First-principles data

Formula  Symmetry  System  Method  Remark  Result  measured
CoRuP₂  P2₁/m  -  DFT (PBEsol)  -  E_form -0.67 eV/atom  -
Nb2VMo  F-43m  neutral Mo-on-Nb antisite (next to 4 Mo and 4 Nb), 32-atom cell  AM05  -  average DOS within approximately ±0.4 eV of the Fermi level 1.203 states/eV per atom  -
Mg₃PdIn  C2/m  (100)-oriented surface, 10.2 Å thin film  r2SCAN meta-GGA  -  work function Φ 3.53 eV  -
tetragonal SrTiO3  I4/mcm  Ag substituting for Ti, 1 in 8  r2SCAN meta-GGA  -  calculated largest eigenvalue gap in the neighborhood of the Fermi level 0.978 eV; calculated HOMO-LUMO gap 0.000 eV  undoped SrTiO3 (I4/mcm): band gap 3.2 eV (single crystal, 4.2 K, spectroscopic ellipsometry)
RbBe2F5  C2  -  DFT (PBEsol)  -  ε_s 5.1  -
Mg₄Pt₂PdAu  R3̄m  neutral magnesium vacancy (14-fold site), 32-atom supercell, referenced to the pure elements  rev-vdW-DF2  doubtful: it includes the strain energy of another functional's geometry  defect formation enthalpy ΔH_f 2.54 eV  -
indium bismuthide  Pmmn  (010)-oriented surface, 16.9 Å thin film  r2SCAN meta-GGA  -  calculated electronic band gap 0.00 eV  -
NbSiSe  P4/nmm  sheet, 1 layer  PET-OMAD-S (machine-learned potential)  doubtful: it includes the strain energy of another functional's geometry  E_form -0.77 eV/atom  -
V2AuS4  Imm2  (100) surface, 7.8 Å film  HSE06 hybrid DFT  -  calculated electronic band gap 0.00 eV  -
Zn2Ga3Al3  Immm  (010) surface, 9.9 Å film  DFT (PBEsol)  doubtful  average DOS within approximately ±0.2 eV of the Fermi level 0.375 states/eV per atom  -
Mg₄PtCu  I422  neutral copper vacancy, 48-atom supercell, referenced to the pure elements  DFT (PBEsol)  doubtful  defect formation enthalpy ΔH_f 0.75 eV  -
Ba₂Nb₂O₇  C2/m  lanthanum atom occupying a barium lattice site, substituted fraction x = 1/6  r2SCAN meta-GGA  -  unit cell dimension a 7.906 Å; b-axis length 10.39 Å; lattice parameter c 5.464 Å; average of the 6 shortest interatomic distances from the doping site 2.435 Å; relative change in mean atomic volume -2.374 %  -
La2OSeF2  R-3m  Bi substituting for Se, 16.7% Bi  HSE06 hybrid DFT  -  calculated largest eigenvalue gap in the neighborhood of the Fermi level 1.509 eV; calculated HOMO-LUMO gap 0.000 eV; M_tot per cell 1 Bohr magnetons; largest local magnetic moment (spin contribution) 0.351 Bohr magnetons  -
ordered Sr₀.₅Ca₂.₅Zn₂  P4/mmm  (110)-oriented surface, 10.4 Å thin film  DFT (PBEsol)  -  calculated electronic band gap 0.00 eV  -
Zr₄Cu₃AuAlGa₃  R3m  -  MACE-MPA-0 (machine-learned potential)  -  E_form -0.35 eV/atom  -
HfFe2B2  I4/mmm  neutral O interstitial, 40-atom cell, from the pure elements  DFT (PBEsol)  doubtful: two programs disagree under PBEsol  defect formation enthalpy ΔH_f 0.72 eV  -
Sr₂PtSn₆  P3̄m1  (0001)-oriented surface, 12.0 Å thin film  r2SCAN meta-GGA  -  nearest-neighbor distance averaged over all atoms 2.891 Å; separation of the film's two opposite outermost atomic planes 9.471 Å; shortest interatomic distance d_min 2.678 Å  -
Ba₂LaAg₆  -  (10-10) film, approximately 7 Å in thickness, {11-20}-oriented in the parent hexagonal frame, gold in place of the outermost silver  DFT (PBEsol)  -  nearest-neighbor distance averaged over all atoms 2.876 Å; thickness between the outermost atoms 4.714 Å; shortest interatomic distance between a substituted site and the remainder of the film 2.664 Å  -
Ba₃Cu₂Si₄  C2/m  -  r2SCAN meta-GGA  -  E_form -0.42 eV/atom  -
SrMg₂PtSi  I4mm  (100)-oriented surface, 11.0 Å thin film  DFT (PBEsol)  -  surface energy γ 1.11 J/m^2  -
SiTe2  C2/c  B substituting for Si, 1 in 12  PET-MAD-S 1.6+D3(BJ) (machine-learned potential)  -  substitution energy 1.53 eV  -
Ti₂MnPt₂CuAl₂  P4̄m2  neutral copper vacancy, 32-atom supercell, referenced to the pure elements  PET-MAD-S 1.6 (machine-learned potential)  -  defect formation enthalpy ΔH_f -0.06 eV  -
barium tetrafluorobromate  I4̄  oxygen atom occupying a fluorine lattice site (site 2 of 4), substituted fraction x = 1/32  HSE06 hybrid DFT  -  calculated largest eigenvalue gap in the neighborhood of the Fermi level 2.793 eV; calculated HOMO-LUMO gap 2.612 eV; M_tot per cell 1 Bohr magnetons; largest local magnetic moment (spin contribution) 0.497 Bohr magnetons  -
Ag₂Cu₄Al  R3m  (112̄0)-oriented surface, 6.8 Å thin film  r2SCAN meta-GGA  -  nearest-neighbor distance averaged over all atoms 2.495 Å; separation of the film's two opposite outermost atomic planes 5.837 Å; shortest interatomic distance d_min 2.371 Å  -
SrMg₂P₂  P3̄m1  (112̄0)-oriented surface, 12.8 Å thin film  HSE06 hybrid DFT  -  calculated electronic band gap 2.34 eV  -
TaWC2  -  (11-20) film, about 7 Å thick, with Mo for the outermost Ta  HISS  -  work function Φ 4.69 eV  -
BaAl3GaO7  P63  -  MACE-MPA-0 (machine-learned potential)  -  S-wave velocity of the polycrystalline material 4.077 km s⁻¹; Debye temperature from elastic wave velocities 585.4 K  -
Ga2TeS  P63mc  sheet, 2 layers  HSE06+D3(BJ)  doubtful  VBM depth below vacuum 4.83 eV  -
PdAu3  Pmm2  neutral O interstitial, 32-atom cell, Au-rich  BEEF-vdW  doubtful: it includes the strain energy of another functional's geometry  defect formation enthalpy ΔH_f 2.04 eV  -
Ag₂CdSnS₂Se₂  C2  neutral antisite sulfur on the tin sublattice, periodic cell with 32 atoms  B1WC  doubtful  calculated largest eigenvalue gap in the neighborhood of the Fermi level 0.761 eV; calculated HOMO-LUMO gap 0.761 eV  -
Yb₃Cu₄Si₄  C2/m  neutral ytterbium vacancy (12-fold site), periodic cell with 33 atoms  SG4  -  average DOS within approximately ±0.4 eV of the Fermi level 0.501 states/eV per atom  -
CaScZn4  F-43m  Al substituting for Zn, 1 in 16  r2SCAN-L  -  average DOS within approximately ±0.4 eV of the Fermi level 0.539 states/eV per atom  -